Q: What does DFT-PBE give for Sc3V3Tl2C2 (space group P-4m2) (-0.5% biaxial strain in the (110) plane)?
A: The calculated electronic band gap is 0.0 eV.

Task: estimate the DFT (r2SCAN) result for YSc2InN4 (space group Pmm2) (under biaxial strain of +1% in the (001) plane).
Answer: average electron effective mass 0.32 mₑ

Q: What does PET-OMAD-S (machine-learned potential) give for ordered Ga0.8In0.2P0.6As0.4 (space group Cm)?
A: The modulus of rigidity (Hill average) is 37.10 GPa, the Young's modulus (Voigt–Reuss–Hill average) is 94.37 GPa, the VRH Poisson's ratio is 0.272, the calculated Vickers hardness (empirical relation) is 5.601 GPa, the longitudinal wave velocity of the polycrystalline aggregate is 4.976 km/s and the transverse acoustic velocity v_T in polycrystalline form is 2.785 km/s.

Task: estimate the TPSS result for BaNi2As2O8 (space group R-3) (on the lattice of BaNi2P2O8).
Answer: magnetization M 0.0 μB per atom

Q: What does DFT-PBEsol give for In2FBr (space group P4/mmm)?
A: The ρ_calc is 4.715 g/cm³, the mean distance to the closest neighbouring atom is 3.060 Å, the lattice parameter a is 4.328 Å, the c-axis lattice parameter is 6.177 Å and the mean bond length between the In site and its 6 nearest neighbours is 3.070 Å.

Task: estimate the DFT-PBEsol result for Al2AsBi (space group R3m).
Answer: ρ_calc 5.157 g/cm³, mean distance to the closest neighbouring atom 2.540 Å, lattice parameter a 4.246 Å, c-axis lattice parameter 20.91 Å and mean bond length between the As site and its 4 nearest neighbours 2.532 Å

Q: What does MACE-MPA-0 (machine-learned potential) give for MnMoSi2 (space group P21)?
A: The modulus of rigidity (Hill average) is 95.80 GPa and the Young's modulus (Voigt–Reuss–Hill average) is 239.2 GPa.

Task: estimate the DFT-PBEsol result for Ti2NbWCo8 (space group Pmm2).
Answer: electronic density of states near the Fermi level (within about 0.4 eV) 1.481 states/eV per atom, spin polarization near the Fermi level -7.75 % and highest spin moment of any atom 0.305 μ_B

Task: estimate the DFT (r2SCAN) result for Li2BaTa2O7 (space group I4/mmm) (+0.75% uniaxial strain along [110]).
Answer: strain energy per atom 0.502 meV/atom and σ (uniaxial, tension positive) 1.927 GPa

Task: estimate the PBE+D3(BJ) result for VMoS2Se2 (space group P-6m2) (under an applied pressure of 4.5 GPa).
Answer: volume per atom 17 Å^3/atom

Q: What does DFT-PBEsol give for CaMnBi2 (space group P4/nmm)?
A: The volume per atom is 26 Å^3/atom.
Experimentally, it has a volume of 28.05 Å³/atom (diffraction).

Q: What does LAK give for NiCoSi4 (space group R-3m) (under an applied pressure of 1.5 GPa)?
A: The electronic density of states near the Fermi level (within about 0.2 eV) is 0.165 states/eV per atom.

Task: estimate the DFT-PBE result for orthorhombic ZnGeN2 (space group Pna21).
Answer: volume per atom 12 Å^3/atom
Experiment gives it a volume of 11.40 Å³/atom (diffraction).

Task: estimate the RPBE result for HfV5CN5 (space group P3m1).
Answer: volume per atom 10 Å^3/atom

Q: What does DFT-PBE give for SiGe (space group Ama2) (-2% uniaxial strain along [010])?
A: The strain energy per atom is 2.765 meV/atom and the σ (uniaxial, tension positive) is -1.974 GPa.

Task: estimate the DFT-PBE result for Co2Pd2SiGe (space group P3m1).
Answer: volume per atom 14 Å^3/atom

Q: What does DFT-PBE give for HfZrSi2O8 (space group I-4m2) (-1% biaxial strain in the (110) plane)?
A: The volume per atom is 11 Å^3/atom.

Task: estimate the PET-MAD-S 1.6+D3(BJ) (machine-learned potential) result for Ga2TeSe (space group P63mc) (-3% biaxial strain in the (0001) plane) (remark: without LO-TO splitting).
Answer: maximum zone-center phonon frequency (no LO-TO splitting) 307 1/cm

Task: estimate the PBE+D3(BJ) result for NaAgB2Te4 (space group I422) (remark: doubtful: it includes the strain energy of another functional's geometry).
Answer: ΔE_f 0.1 eV atom⁻¹

Q: What does DFT-PBEsol give for SnSi2 (space group P3m1)?
A: The modulus of rigidity (Hill average) is 41.38 GPa, the Young's modulus (Voigt–Reuss–Hill average) is 103.4 GPa, the second-order elastic constant C11 is 126.0 GPa, the second-order elastic constant C12 is 41.76 GPa, the second-order elastic constant C13 is 34.94 GPa and the second-order elastic constant C33 is 144.4 GPa.

Task: estimate the rSCAN result for Zn2CdSe3 (space group Cmc2_1) (remark: doubtful: it includes the strain energy of another functional's geometry).
Answer: ΔE_f -0.8 eV atom⁻¹

Q: What does DFT-PBEsol give for InAgO (space group P4/mmm)?
A: The electronic density of states near the Fermi level (within about 0.2 eV) is 0.189 states/eV per atom and the mean magnitude of the group velocity on the Fermi surface is 6.351 10⁵ m/s.

Task: estimate the MACE-MPA-0+D3(BJ) (machine-learned potential) result for SnSiO4 (space group P21).
Answer: volume per atom 18 Å^3/atom

Q: What does DFT (LDA) give for RuCo2NiSi8 (space group Cm)?
A: The electronic density of states near the Fermi level (within about 0.4 eV) is 0.358 states/eV per atom.

Q: What does DFT (r2SCAN) give for WMo2N3 (space group Cmc2_1) (under biaxial strain of +0.75% in the (001) plane)?
A: The lattice parameter a is 2.865 Å, the length of lattice vector b is 14.93 Å, the c-axis lattice parameter is 5.695 Å, the ρ_calc is 11.39 g/cm³, the mean distance to the closest neighbouring atom is 2.170 Å and the shortest Mo nearest-neighbour distance is 2.177 Å.

Task: estimate the DFT (r2SCAN) result for Mg2ZnO3 (space group P-3m1) (-3.6% strain along [0001], no Poisson relaxation).
Answer: strain energy per atom 13.80 meV/atom and σ (uniaxial, tension positive) -13.23 GPa

Task: estimate the GLLB-SC result for orthorhombic BaTiO3 (under biaxial strain of +2.4% in the (001) plane).
Answer: calculated min. direct gap 4.430 eV
Measurements on unstrained BaTiO3 (P4mm) find a smallest direct gap of 3.05 eV (298 K, optical absorption).

Task: estimate the revPBE+D3(BJ) result for Al3PAs2 (space group P3m1).
Answer: hole effective mass m_h* harmonically averaged over directions 0.291 mₑ, modulus of rigidity (Hill average) 45.11 GPa, Young's modulus (Voigt–Reuss–Hill average) 114.3 GPa, second-order elastic constant C11 151.4 GPa and second-order elastic constant C12 51.98 GPa

Q: What does DFT (LDA) give for InAlNSb (space group R3m) (+1% biaxial strain in the (0001) plane)?
A: The electronic density of states near the Fermi level (within about 0.2 eV) is 0.246 states/eV per atom and the mean in-plane stress σ_∥ (positive = tensile) is 1.218 GPa.

Task: estimate the PET-MAD-S 1.6 (machine-learned potential) result for Hf2Ti2CN3 (space group R-3m) (remark: without LO-TO splitting).
Answer: maximum zone-center phonon frequency (no LO-TO splitting) 655 1/cm

Q: What does DFT-PBEsol give for Y2GeSiO7 (space group C2/m) (uniaxial [100] strain of -1%)?
A: The strain energy per atom is 0.470 meV/atom and the σ (uniaxial, tension positive) is -1.049 GPa.

Task: estimate the hybrid DFT (HSE06) result for Mn3SnN (space group Pm-3m).
Answer: highest spin moment of any atom 3.297 μ_B
Experimentally, Mn3SnN (T1 tetragonal (c/a > 1)) has an ordered moment of 3.5 μB (for Mn, Mn(III) site, approximate, preliminary data, neutron diffraction).